Computed values

3C-SiC [F-43m], interstitial Be
functional: the study of a defect (r2SCAN, against HSE06's band edges)
formation energy of the defect with the Fermi level at mid-gap, under growth conditions that favour it: 1.33 eV
interstitial E_f at EF = Eg/2 (elemental chemical potential): 1.20 eV

cubic ZrC, spin-restricted
functional: r²SCAN
mass per unit volume: 6.55 g/cm3
crystal binding energy relative to isolated atoms: 7.65 eV per atom
D(EF): 0.129 per eV per atom
observed: ZrC (NaCl type, Fm-3m): cohesive energy 7.79 eV per atom; ZrC (cubic, Fm-3m): density 6.73 g/cm³ (293 K)

Ba3SrMg2Si4O14 [Cm, monoclinic], (001)-oriented surface
functional: band alignment in G0W0 (on r2SCAN's bands)
IP (G0W0): 5.19 eV
electron affinity χ at the G_0W_0 level: -2.42 eV
hole barrier height Φh from CdTe (G0W0, most stable facet): -1.10 eV
limiting energy barrier from CdTe calculated with one-shot GW: -1.10 eV
conduction-band discontinuity ΔEC with respect to CdTe (one-shot GW, lowest-energy surface): 6.91 eV

K2HfO3 [P63/mcm, hexagonal], (11-20)-oriented surface
functional: r²SCAN
ionization potential (IP): 3.97 eV

Li3GaF6 [R3, rhombohedral]
functional: r²SCAN
net spin moment: 0.00 μB per atom

MgMnO3 [R-3, rhombohedral]
functional: r²SCAN
shear modulus G: 102 GPa
Young's modulus E: 258 GPa

RbCu2TaSe4 [Ama2, orthorhombic]
functional: the study of doping limits (r2SCAN+rVV10, against HSE06's band edges)
n-type doping limit (E_CBM − EF): 0.77 eV
p-type pinning level E_pin − E_VBM: -0.34 eV
lesser of the p-type doping limit above EV and the n-type doping limit below EC: -0.34 eV

Y3GeS2 [Immm, orthorhombic]
functional: r²SCAN
shear modulus G: 58 GPa
Young's modulus E: 142 GPa

CuCd2AlS4 [I-42m, tetragonal]
functional: the study of doping limits (r2SCAN, against HSE06's band edges)
n-type doping limit (E_CBM − EF): 0.43 eV
p-type pinning level E_pin − E_VBM: 0.63 eV
lesser of the p-type doping limit above EV and the n-type doping limit below EC: 0.43 eV

Ag2CdSnSe2S2 [C2, monoclinic], (100)-oriented surface
functional: r2SCAN+rVV10
γ_surf: 0.35 J/m²

ZnCN2 [I-42d], start: r²SCAN
functional: GW (G0W0@r2SCAN)
theoretical Eg: 5.63 eV
observed: band gap 4.32 eV (indirect gap)

K2CuSb [Cmcm, orthorhombic]
functional: r²SCAN
ΔHf: -0.41 eV per atom